First-principles data

La0.375Y0.625VO4 (I4_1/amd, tetragonal), configurationally random alloy / r2SCAN meta-GGA / cell volume per atom 14.0 Å3/atom
AuSBr (P2_1/c, monoclinic) / r²SCAN+rVV10 / cell volume per atom 24.7 Å3/atom
B0.933Pd0.067N (P63/mmc), random alloy / r²SCAN+rVV10 (remark: The cell didn't keep the structure that is given, since its atoms moved up to 1.4 Å from their sites and it was strained by 8%, so its values are those of a distorted form) / cell volume per atom 9.4 Å3/atom
La3Sn (Pm-3m, cubic) / r2SCAN meta-GGA / cell volume per atom 32.1 Å3/atom; vs experiment: volume = 33.65 Å³/atom (diffraction)
MnV2Br6 (C2/m, monoclinic) / r²SCAN+U+rVV10 / cell volume per atom 26.0 Å3/atom
Ca(NH2SO3)2·4H2O (C2/c) / r²SCAN+rVV10 / cell volume per atom 9.0 Å3/atom
ScCo0.25Pt0.75Si (Pnma, orthorhombic), configurationally random alloy / r2SCAN meta-GGA / cell volume per atom 16.1 Å3/atom
Tl2AgBr2Cl (Cmc21) / r²SCAN+rVV10 / cell volume per atom 30.9 Å3/atom
Ti3Al0.5Si0.5C2 (P6_3/mmc, hexagonal), configurationally random alloy / r2SCAN meta-GGA / cell volume per atom 12.3 Å3/atom
CuAl0.233Sc0.767O2 (P63/mmc), random alloy / r2SCAN meta-GGA / cell volume per atom 12.0 Å3/atom
NiIr3O6 (P2/m, monoclinic) / r2SCAN meta-GGA / cell volume per atom 11.0 Å3/atom
Cd0.629Zn0.371Se (F-43m), random alloy / r²SCAN+rVV10 / cell volume per atom 26.0 Å3/atom